First-principles data

When Lu6UO12 (space group R-3) is calculated with HSE06, the calculated energy gap is 3.61 eV. We ran HSE06 on CdGa$_4$Sb$_4$S (space group No. 160) and found that its calculated energy gap is 0.71 eV. When Cs$_3$BS$_3$ (space group No. 14) is calculated with HSE06, the calculated energy gap is 3.53 eV. We ran DD-RSH-CAM with spin-orbit coupling on Ca$_3$GeN$_3$ (space group No. 148) and found that its calculated energy gap is 1.59 eV. We ran DD-r2SCANH on Tm$_3$Sb$_5$O$_{12}$ (space group No. 217) (remark: 4f levels left out) and found that its calculated energy gap is 4.97 eV. When MnFeAl$_2$ (space group No. 123) is calculated with r2SCAN, the calculated energy gap is 0.00 eV. When BaAgBiSe$_3$ (space group No. 11) is calculated with HSE06, the calculated energy gap is 1.58 eV. When In$_3$GaP$_4$ (space group No. 121) is calculated with an optimally tuned hybrid with spin-orbit coupling, the calculated energy gap is 1.58 eV. Measurements on In0.75Ga0.25P (P63mc) find a band gap of 1.6 eV (nanostructure, 10 K, photoluminescence assigned to band-to-band emission). When orthorhombic inverse perovskite Ca$_3$GeO (space group No. 62) is calculated with HSE06, the calculated energy gap is 0.68 eV. Measurements on Ca3GeO (Imma) find an optical gap of 0.8 eV (from a Tauc plot for a direct gap, at room temperature, by diffuse reflectance, on a pressed powder). When Ag3Te2 (space group C2/m) is calculated with HSE06, the calculated energy gap is 0.37 eV. When Sc$_2$InO (space group No. 63) is calculated with HSE06, the calculated energy gap is 0.00 eV. We ran HSE06 on CaLa$_4$Si$_3$O$_{13}$ (space group No. 147) and found that its calculated energy gap is 6.39 eV. When Ta2CN (space group P4/mmm) is calculated with r2SCAN, the calculated energy gap is 0.00 eV. We ran r2SCAN on Bi$_5$Fe$_2$O$_{12}$ (space group No. 12) and found that its calculated energy gap is 0.00 eV. When LiAlTe2 (space group I-42d) is calculated with r2SCANh, the calculated energy gap is 3.25 eV. We ran HSE06 on YScV2O8 (space group I-4m2) and found that its calculated energy gap is 4.31 eV.